{"formula": "Ge6S3SnTe4", "sg": "Cm", "xc": "PET-MAD-S 1.6 (machine-learned potential)", "remark": "doubtful: it relaxed to a cell whose proportions differ from the given one's by over 8%", "volume [Å³ per atom]": 27.3}
{"formula": "Na2RaSnSe4", "sg": "I-42m", "xc": "PBEsol", "volume [Å³ per atom]": 30.1}
{"formula": "tin triphosphide", "sg": "Pmm2", "xc": "HSE06", "volume [Å³ per atom]": 18.9, "observed": "SnP3 (R-3m): volume 20.65 Å³/atom (diffraction)"}
{"formula": "Hg5Se4Te2Zn", "sg": "P3m1", "xc": "PBEsol+D3", "volume [Å³ per atom]": 28.3}
{"formula": "Ag2In4Sc", "sg": "P4/mmm", "xc": "LDA", "volume [Å³ per atom]": 20.7}
{"formula": "Al5As4Sb", "sg": "Imm2", "xc": "PET-OMAD-S (machine-learned potential)", "volume [Å³ per atom]": 24.0}
{"formula": "LuHfN", "sg": "P-6m2", "xc": "r2SCAN", "volume [Å³ per atom]": 16.6}
{"formula": "Y2ZnGa", "sg": "P4/mmm", "xc": "r2SCAN", "volume [Å³ per atom]": 22.7}
{"formula": "AlB2GaP4", "sg": "Cm", "xc": "r2SCAN", "volume [Å³ per atom]": 15.7}
{"formula": "MoTi3", "sg": "P4/nmm", "xc": "EAM (force field)", "volume [Å³ per atom]": 17.0}
{"formula": "chromium diarsenide", "sg": "C2/m", "case": "uniaxially strained by +1.5% along [001]", "xc": "HSE06", "volume [Å³ per atom]": 14.8}
{"formula": "HfAlC2", "sg": "P4/mmm", "case": "+2.4% uniaxial strain along [001]", "xc": "PET-MAD-S 1.6 (machine-learned potential)", "volume [Å³ per atom]": 11.4}
{"formula": "indium(III) nitride", "sg": "F-43m", "case": "-1.2% isotropic strain within the (001) plane", "xc": "LDA", "volume [Å³ per atom]": 14.9, "observed": "unstrained InN (P63mc): volume 15.39 Å³/atom (diffraction)"}
{"formula": "rhodium tribromide", "sg": "C2/m", "case": "under an applied pressure of 4 GPa", "xc": "PET-MAD-S 1.6+D3(BJ) (machine-learned potential)", "volume [Å³ per atom]": 23.2}
{"formula": "CaLaRh2", "sg": "Fm-3m", "xc": "WC", "volume [Å³ per atom]": 20.8}
{"formula": "Pb2SeTe", "sg": "R-3m", "xc": "PBEsol", "volume [Å³ per atom]": 30.8}
{"formula": "CFe2Ga2Y", "sg": "P4/mmm", "xc": "PET-OMat-S (machine-learned potential)", "volume [Å³ per atom]": 13.7}
{"formula": "Ni2PdPtV2", "sg": "Pmm2", "case": "-1% isotropic strain within the (100) plane", "xc": "CHGNet 0.3.0 (machine-learned potential)", "volume [Å³ per atom]": 13.0}
{"formula": "Ag2CsF6Rh", "sg": "R-3", "case": "uniaxially strained by +1.6% along [11-20]", "xc": "PET-OMat-S (machine-learned potential)", "volume [Å³ per atom]": 18.6}
{"formula": "Ga3P2As", "sg": "I-4m2", "case": "-2% biaxial strain in the (001) plane", "xc": "PET-OMat-S (machine-learned potential)", "volume [Å³ per atom]": 21.3}
{"formula": "trigonal barium disilicide", "sg": "P-3m1", "case": "+1.5% isotropic strain within the (10-10) plane", "xc": "r2SCAN+rVV10+SOC", "volume [Å³ per atom]": 25.7, "observed": "unstrained BaSi2 (P-3m1): volume 25.20 Å³/atom (diffraction)"}
{"formula": "Ir4NbV3", "sg": "I4/mmm", "xc": "r2SCAN+rVV10", "volume [Å³ per atom]": 14.1}
{"formula": "Hf3TaAs", "sg": "Pm-3m", "xc": "WC", "volume [Å³ per atom]": 22.8}
{"formula": "wurtzite-derived Mg2SbN3", "sg": "Cmc21", "case": "-0.8% uniaxial strain along [001]", "xc": "PET-OMat-S (machine-learned potential)", "volume [Å³ per atom]": 13.9}
{"formula": "chalcopyrite GaAlAs2", "sg": "I-42d", "xc": "PBEsol", "volume [Å³ per atom]": 22.8}
{"formula": "O8Si2TiZr", "sg": "Immm", "xc": "r2SCAN", "volume [Å³ per atom]": 9.7}
{"formula": "InAl5", "sg": "P4/mmm", "xc": "BEEF-vdW", "volume [Å³ per atom]": 18.2}
{"formula": "C2GeSi", "sg": "R3m", "case": "under an applied pressure of 15 GPa", "xc": "GFN1-xTB (tight binding)", "volume [Å³ per atom]": 11.3}
{"formula": "AsISe", "sg": "P3m1", "xc": "r2SCAN+D3(BJ)", "volume [Å³ per atom]": 28.6, "observed": "AsISe (P21/c): volume 30.09 Å³/atom (diffraction)"}
{"formula": "AlSiSrZn2", "sg": "Imm2", "xc": "HSE06", "volume [Å³ per atom]": 19.9}
{"formula": "tungsten digermanide", "sg": "P6_222", "xc": "r2SCAN", "volume [Å³ per atom]": 15.1}
{"formula": "LaMn2Si2", "sg": "I4/mmm", "xc": "mBEEF", "remark": "doubtful", "volume [Å³ per atom]": 18.6, "observed": "volume 18.03 Å³/atom (diffraction)"}